formula & space group & case & theory & remark & result & experiment \\
\hline
Sn4Se2STe & No. 65 & - & HSE06 & - & theoretical band gap 0.00 eV & - \\
CsCl-type RhIn & - & biaxial ε∥ = -3%, (001) plane & SevenNet-0 (machine-learned potential) & without LO-TO splitting & highest zone-center phonon frequency 169 cm-1 & - \\
LaYPt2 & No. 38 & biaxial ε∥ = +1.6%, (001) plane & PBEsol & - & lowest optical phonon at the zone centre (negative if imaginary) 64.20 cm⁻¹ & - \\
BaGa2Sb & No. 99 & - & PET-OMat-S (machine-learned potential) & - & volume 31.0 Å³/atom & - \\
Cs2Ge2O3 & No. 166 & - & HSE06 & - & volume 24.1 Å³/atom & - \\
RbSnInBr5Cl & No. 1 & - & HISS & doubtful: the cell and its end members may not have kept one structure & energy of mixing from RbSnInCl6 and RbSnInBr6 in the P312 structure -3.488 meV/atom & - \\
LaAg3Zn & Cm & - & r2SCAN+SOC & - & formation energy -0.22 eV/atom & - \\
CaF2-type CoSi2 & - & biaxial ε∥ = -1%, (111) plane & r2SCAN+rVV10 & - & theoretical band gap 0.00 eV & - \\
CTe2 & No. 205 & at 1.5 GPa & r2SCAN+D3(BJ) & - & lowest optical phonon at the zone centre (negative if imaginary) 22.65 cm⁻¹ & - \\
BaCdSn2Te4 & P2/m & - & mBEEF & - & formation energy -0.61 eV/atom & - \\
TiZn2Si & No. 123 & biaxial ε∥ = +2%, (001) plane & PBEsol & without LO-TO splitting & highest zone-center phonon frequency 311 cm-1 & - \\
AlZr4InC2 & No. 187 & - & PBEsol & - & elastic constant C33 235.3 GPa; elastic constant C44 86.07 GPa; Poisson's ratio (Hill average) 0.210; longitudinal speed of sound in a polycrystal 6.361 km/s; transverse speed of sound in a polycrystal 3.854 km/s; elastic Debye temperature 488.7 K & - \\
BiInO3 & R3c & - & r2SCAN & - & static dielectric constant 31.3 & BiInO3 (Pnma): static permittivity = 45 (film, impedance analyser) \\
SnHgS2 & No. 156 & - & LDA & doubtful: it includes the strain energy of another functional's geometry & formation energy -0.24 eV/atom & - \\
V4ReMo3 & No. 69 & - & rev-vdW-DF2 & - & density of states within about 0.2 eV of the Fermi level 0.651 states/eV per atom & - \\
MgCd3S2TeSe & No. 8 & - & r2SCAN+D4 & - & theoretical band gap 1.58 eV & - \\